Zn7SeSTe5 (No. 8) / PET-MAD-S 1.6 (machine-learned potential) (remark: without LO-TO splitting) / highest phonon wavenumber at q = 0 (without LO–TO splitting) 288 cm⁻¹
LaTi2TaO8 (No. 119) / GGA-PBEsol / E_f -3.06 eV atom⁻¹
potassium bromide (KBr) (No. 194) / GGA-PBEsol (remark: without LO-TO splitting) / highest phonon wavenumber at q = 0 (without LO–TO splitting) 129 cm⁻¹; vs experiment: KBr (Fm-3m): highest zone-centre phonon = 115 cm⁻¹ (film, far-infrared transmission)
GeHfO4 (P-6m2) / MACE-MPA-0 (machine-learned potential) (remark: without LO-TO splitting) / highest phonon wavenumber at q = 0 (without LO–TO splitting) 935 cm⁻¹
Pb2SnCd2Se5 (R3m) / LDA / E_f -0.46 eV atom⁻¹
orthorhombic ZnGeN2 (Pna21), -3% biaxial strain in the (001) plane / LDA / calculated min. direct gap 2.072 eV; vs experiment: unstrained ZnGeN2 (orthorhombic, Pna21): band gap = 3.3 eV (direct)
NbS2Cl2 (C2/m), -3.6% uniaxial strain along [001], other dimensions held / GGA-PBE (remark: doubtful) / average electron effective mass 0.85 m0
indium monosulfide (InS), nanosheet / GGA-PBEsol (remark: without LO-TO splitting) / highest phonon wavenumber at q = 0 (without LO–TO splitting) 290 cm⁻¹
Ba2FeSnO6 (No. 123), -1.5% uniaxial strain along [001] / PET-OMat-S (machine-learned potential) / strain energy 1.849 meV/atom / axial stress under uniaxial loading (tensile positive) -2.847 GPa
Mn2VSbSe5, nanosheet / GGA-PBEsol / mean density of states in a window of roughly ±0.2 eV centred on E_F 0.524 states/eV per atom / spin polarization near E_F 56.76 % / largest single-site spin moment (m_max) 4.123 μB
TbTe2 (No. 129) / WC / net magnetic moment μ 1.93 μ_B/atom
silicon carbide (SiC) (No. 156) / GFN1-xTB (tight binding) / calculated electronic band gap 2.23 eV; vs experiment: SiC (4H, P63mc): band gap = 3.26 eV (below 5 K)
zirconium diselenide (ZrSe2) (No. 194) / PBE+D3(BJ) / mass per unit volume 5.649 g/cm³ / average distance from each atom to its closest neighbor 2.704 Å / lattice parameter a 3.663 Å / cell length c 12.61 Å / min. NN distance for Zr 2.704 Å; vs experiment: ZrSe2 (hexagonal, P-3m1): density = 5.48 g/cm³
Ni4AgCuSn2 (No. 123) / LDA / calculated electronic band gap 0.00 eV
Li2GaVO4 (No. 12) / PET-OMat-S (machine-learned potential) / bulk modulus K 122 GPa
cubic lead hafnate / revTPSS / average electron effective mass 0.26 m0
osmium monosilicide (OsSi) (No. 194), started as NiAs type / GGA-PBE / V/N 14.8 Å^3/atom; vs experiment: OsSi (P213): volume = 13.22 Å³/atom (diffraction)
Ge11Si (No. 8) / PET-OMat-S (machine-learned potential) / V/N 23.6 Å^3/atom
InBNSb (No. 25) / rev-vdW-DF2 / V/N 18.8 Å^3/atom
zinc-blende cadmium selenide (No. 216), -0.75% biaxial strain in the (111) plane / GGA-PBEsol (remark: without LO-TO splitting) / highest phonon wavenumber at q = 0 (without LO–TO splitting) 171 cm⁻¹; vs experiment: unstrained CdSe (zincblende, F-43m): zone-centre TO phonon = 169 cm⁻¹ (300 K)
FeCd13 (No. 12) / GGA-PBEsol / calculated electronic band gap 0.00 eV
ZrTiCu2 (No. 99), +0.5% biaxial strain in the (001) plane / GGA-PBEsol / V/N 15.4 Å^3/atom
AgAuMn2As2 (No. 115) / GGA-PBE / net magnetic moment μ 1.16 μ_B/atom
Ba5SnO6, sheet / SevenNet-l3i5 (machine-learned potential) / average two-dimensional elastic modulus E_2D 19.83 N/m
In3GaN4 (No. 156), +1% biaxial strain in the (0001) plane / GFN1-xTB (tight binding) / V/N 16.3 Å^3/atom
Li2GaAlGe2 (R3m), +3.6% shear strain between [11-20] and [0001] / GGA-PBE (remark: without LO-TO splitting) / highest phonon wavenumber at q = 0 (without LO–TO splitting) 359 cm⁻¹
Fe4Co4CN (P4/mmm) / MACE-MPA-0 (machine-learned potential) / C44 94.09 GPa
La2ScTl9 (No. 164) / PET-OMAD-S (machine-learned potential) / lowest zone-centre optic mode frequency (negative when imaginary) -33.12 cm⁻¹
Sb4SeTe5 (No. 8), at 2 GPa / HSEsol / calculated electronic band gap 0.23 eV
molybdenum trisulfide (MoS3), nanosheet / LDA / IP 6.17 eV
RuFeTe2Se2 (No. 10), +1.5% biaxial strain in the (100) plane / revPBE (remark: doubtful: the gap is so narrow that the bands may be crossed or inverted) / calculated electronic band gap 0.13 eV
KInP2S7 (C2) / MACE-MPA-0 (machine-learned potential) / V/N 26.5 Å^3/atom; vs experiment: volume = 24.74 Å³/atom (diffraction)